Computed values

We ran SevenNet-l3i5 (machine-learned potential) on YSc₄AlN₆ (C2, monoclinic) and found that its wavenumber of the lowest-lying optical phonon at the Brillouin zone centre (negative if imaginary) is 126.3 cm⁻¹.
We ran PBE on BaNaAgSnSe₄ (C2, monoclinic) (remark: doubtful) and found that its static k value is 14.
We ran PBE on Pb₃HfNb₂O₉ (P4/mmm, tetragonal) and found that its near-Fermi-level density of states (DOS, window half-width ≈ 0.4 eV) is 0.296 states/eV per atom.
When cubic double perovskite Ba₂CdOsO₆ (pressure: 3 GPa) is calculated with LDA, the total magnetic moment per atom is 0.2 μ_B/atom.
When YSc2In2N5 (Immm) (-0.8% biaxial strain in the (001) plane) is calculated with PBE (remark: doubtful), the CBM effective mass is 0.33 m_e.
We ran PBE on η-W₆Fe₆C and found that its total magnetic moment per atom is 0.2 μ_B/atom.
When rutile MnF₂ is calculated with SevenNet-l3i5 (machine-learned potential), the bulk modulus K is 78 GPa. As measured, MnF2 (P42/mnm) has a bulk modulus of 88 GPa.
When Co3Pt2Pd2 (I4/mmm) is calculated with PET-OMat-S (machine-learned potential), the elastic stiffness c44 is 90.16 GPa, the VRH Poisson's ratio is 0.327, the longitudinal acoustic velocity (polycrystalline average) is 4.628 km s⁻¹, the transverse elastic wave velocity in the polycrystal is 2.346 km s⁻¹ and the θ_D^el is 328.2 K.
We ran PBEsol on K₂SbBiO₆ (P4/mmm, tetragonal) (pressure: 4 GPa) and found that its calculated electronic band gap is 0.0 eV.
We ran MACE-MPA-0 (machine-learned potential) on PdAu (Pm3̄m, cubic) and found that its V/N is 17 Å³ per atom.
When Sr3Ca3V5O15 (P1) is calculated with r2SCAN, the total magnetic moment per atom is 0.3 μ_B/atom.
We ran MACE-MPA-0 (machine-learned potential) on CdMg3O4 (P3m1) and found that its V/N is 13 Å³ per atom.